NpCuPO (P4/nmm) (+0.8% uniaxial strain along [001]) was studied in DFT-PBEsol, where its length of lattice vector a equals 3.702 angstrom, its unit cell dimension c equals 8.129 angstrom, its mass per unit volume equals 10.36 g/cm^3, its mean NN distance equals 2.307 angstrom, its smallest first-neighbour distance of oxygen equals 2.268 angstrom and its longest O bond length in the first coordination shell equals 2.268 angstrom. In the lab, unstrained NpCuPO (P4/nmm) shows a = 3.773, c = 8.189 Å (100 K, diffraction).

Within DFT-r2SCAN, NiSi2P3 (Imm2) (+3% uniaxial strain along [001]) is found to have a length of lattice vector a of 3.471 angstrom, a lattice constant b of 10.97 angstrom, a unit cell dimension c of 5.444 angstrom, a mass per unit volume of 3.329 g/cm^3, a mean NN distance of 2.220 angstrom and a smallest first-neighbour distance of silicon of 2.261 angstrom. In the lab, NiSi2P3 (Imm2) shows a = 3.505, b = 11.071, c = 5.307 Å (X-ray diffraction, on the paper's own axes).

GaAl<sub>2</sub>N<sub>2</sub>As (P3m1) was studied in DFT-r2SCAN, where its length of lattice vector a equals 3.372 angstrom, its unit cell dimension c equals 16.95 angstrom, its mass per unit volume equals 4.510 g/cm^3 and its mean NN distance equals 2.010 angstrom.

Within DFT-HSE06, GeSiCSn (I212121) (+1% uniaxial strain along [010]) is found to have a length of lattice vector a of 5.146 angstrom, a lattice constant b of 5.397 angstrom, a unit cell dimension c of 10.29 angstrom, a mass per unit volume of 5.378 g/cm^3, a mean NN distance of 2.133 angstrom and a smallest first-neighbour distance of carbon of 1.931 angstrom.

Within DFT-PBEsol, Fe<sub>2</sub>SiGe (P2<sub>1</sub>) is found to have a length of lattice vector a of 4.506 angstrom, a lattice constant b of 4.505 angstrom, a unit cell dimension c of 4.512 angstrom, a mass per unit volume of 7.702 g/cm^3, a mean NN distance of 2.302 angstrom and a β angle of the conventional unit cell of 90.64 °.

Within DFT-r2SCAN, Sn<sub>6</sub>Ge<sub>7</sub>Pb<sub>3</sub> (Pm) (at 1 GPa) is found to have a length of lattice vector a of 7.593 angstrom, a lattice constant b of 4.366 angstrom, a unit cell dimension c of 14.54 angstrom, a mass per unit volume of 6.346 g/cm^3, a mean NN distance of 2.628 angstrom and a smallest first-neighbour distance of tin of 2.601 angstrom.

Sc<sub>2</sub>Cu<sub>6</sub>Ge (C2/m) (at 3 GPa) was studied in DFT-r2SCAN, where its length of lattice vector a equals 8.478 angstrom, its lattice constant b equals 5.206 angstrom, its unit cell dimension c equals 5.791 angstrom, its mass per unit volume equals 7.158 g/cm^3, its mean NN distance equals 2.429 angstrom and its smallest first-neighbour distance of scandium equals 2.721 angstrom.

Within DFT-r2SCAN, Zr<sub>2</sub>Ag<sub>2</sub>In<sub>3</sub>Sn (Fmmm) is found to have a length of lattice vector a of 8.429 angstrom, a lattice constant b of 8.791 angstrom, a unit cell dimension c of 8.993 angstrom, a mass per unit volume of 8.586 g/cm^3 and a mean NN distance of 3.045 angstrom.

Within DFT-r2SCAN, Cu<sub>6</sub>CoNi (P-6m2) is found to have a length of lattice vector a of 2.500 angstrom, a unit cell dimension c of 16.66 angstrom, a mass per unit volume of 9.187 g/cm^3 and a mean NN distance of 2.500 angstrom.

ScSb (P2<sub>1</sub>3) was studied in DFT-PBEsol, where its length of lattice vector a equals 5.668 angstrom, its mass per unit volume equals 6.080 g/cm^3 and its mean NN distance equals 2.944 angstrom.

Within DFT-PBEsol, Sc6TeSSe (Cm) is found to have a length of lattice vector a of 11.29 angstrom, a lattice constant b of 3.676 angstrom, a unit cell dimension c of 8.899 angstrom, a mass per unit volume of 4.577 g/cm^3, a mean NN distance of 2.664 angstrom and a β angle of the conventional unit cell of 92.63 °.

Within DFT-r2SCAN, TiRh<sub>2</sub>Al<sub>5</sub> (Cm) is found to have a length of lattice vector a of 18.34 angstrom, a lattice constant b of 2.951 angstrom, a unit cell dimension c of 4.386 angstrom, a mass per unit volume of 5.444 g/cm^3, a mean NN distance of 2.551 angstrom and a β angle of the conventional unit cell of 92.72 °.

Within DFT-r2SCAN, SrY<sub>4</sub>Se<sub>5</sub> (R-3m) is found to have a length of lattice vector a of 4.141 angstrom, a unit cell dimension c of 50.57 angstrom, a mass per unit volume of 5.559 g/cm^3 and a mean NN distance of 2.901 angstrom.

Cs<sub>2</sub>RbMnO<sub>4</sub> (Imm2) (spins parallel) was studied in DFT-PBEsol, where its length of lattice vector a equals 6.273 angstrom, its lattice constant b equals 8.508 angstrom, its unit cell dimension c equals 6.646 angstrom, its mass per unit volume equals 4.403 g/cm^3 and its mean NN distance equals 2.099 angstrom.

Y<sub>3</sub>SiN (Cmcm) was studied in DFT-PBEsol, where its length of lattice vector a equals 3.627 angstrom, its lattice constant b equals 12.04 angstrom, its unit cell dimension c equals 9.234 angstrom, its mass per unit volume equals 5.088 g/cm^3 and its mean NN distance equals 2.513 angstrom.

Zr3W2 (I4/mmm) (-1.6% uniaxial strain along [001]) was studied in DFT-r2SCAN, where its length of lattice vector a equals 3.405 angstrom, its unit cell dimension c equals 17.00 angstrom, its mass per unit volume equals 10.81 g/cm^3, its mean NN distance equals 2.853 angstrom, its smallest first-neighbour distance of tungsten equals 2.827 angstrom and its longest W bond length in the first coordination shell equals 2.956 angstrom.

Within DFT-HSE06, BaSrAl<sub>4</sub>S<sub>8</sub> (C222) (+1% biaxial strain in the (100) plane) is found to have a length of lattice vector a of 5.908 angstrom, a lattice constant b of 10.88 angstrom, a unit cell dimension c of 10.96 angstrom, a mass per unit volume of 2.777 g/cm^3, a mean NN distance of 2.389 angstrom and a smallest first-neighbour distance of strontium of 3.163 angstrom.

Within DFT-r2SCAN, Zr<sub>2</sub>CoGe (P2<sub>1</sub>/m) is found to have a length of lattice vector a of 5.424 angstrom, a lattice constant b of 3.751 angstrom, a unit cell dimension c of 7.482 angstrom, a mass per unit volume of 7.341 g/cm^3, a mean NN distance of 2.552 angstrom and a β angle of the conventional unit cell of 111.1 °.

Within HSE06+D3, Sr<sub>2</sub>SnI<sub>6</sub> (R-3m) (at 3 GPa) is found to have a length of lattice vector a of 4.485 angstrom, a unit cell dimension c of 59.58 angstrom, a mass per unit volume of 5.065 g/cm^3, a mean NN distance of 3.173 angstrom, a smallest first-neighbour distance of iodine of 3.137 angstrom and a longest I bond length in the first coordination shell of 3.192 angstrom.

Within DFT-r2SCAN, D022 NbAl<sub>3</sub> is found to have a length of lattice vector a of 3.834 angstrom, a unit cell dimension c of 8.577 angstrom, a mass per unit volume of 4.579 g/cm^3, a mean NN distance of 2.711 angstrom, a smallest first-neighbour distance of aluminum of 2.711 angstrom and a longest Al bond length in the first coordination shell of 2.876 angstrom. When it is measured, a = 3.844, c = 8.605 Å (D022). When NbAl3 (DO22, I4/mmm) is measured, the density is 4.5 g/cm³ (approximate).

Ti2ZrSe5Te (P3m1) (-1.5% biaxial strain in the (0001) plane) was studied in r²SCAN+rVV10, where its length of lattice vector a equals 3.619 angstrom, its unit cell dimension c equals 18.81 angstrom, its mass per unit volume equals 5.521 g/cm^3, its mean NN distance equals 2.613 angstrom, its smallest first-neighbour distance of selenium equals 2.525 angstrom and its longest Se bond length in the first coordination shell equals 2.662 angstrom.

Within DFT-PBEsol, Mg4SSe2Te (I-42m) is found to have a length of lattice vector a of 6.003 angstrom, a unit cell dimension c of 11.89 angstrom, a mass per unit volume of 3.216 g/cm^3 and a mean NN distance of 2.527 angstrom.

Ge<sub>2</sub>Si<sub>11</sub>C (Imm2) (at 3 GPa) was studied in DFT-r2SCAN, where its length of lattice vector a equals 3.719 angstrom, its lattice constant b equals 3.723 angstrom, its unit cell dimension c equals 37.01 angstrom, its mass per unit volume equals 3.021 g/cm^3, its mean NN distance equals 2.266 angstrom and its smallest first-neighbour distance of germanium equals 2.333 angstrom.

Within DFT-r2SCAN, CsRbCu<sub>2</sub>F<sub>6</sub> (I422) (at 2 GPa) (remark: doubtful) is found to have a length of lattice vector a of 6.085 angstrom, a unit cell dimension c of 7.852 angstrom, a mean NN distance of 2.095 angstrom, a smallest first-neighbour distance of copper of 1.862 angstrom and a longest Cu bond length in the first coordination shell of 1.963 angstrom.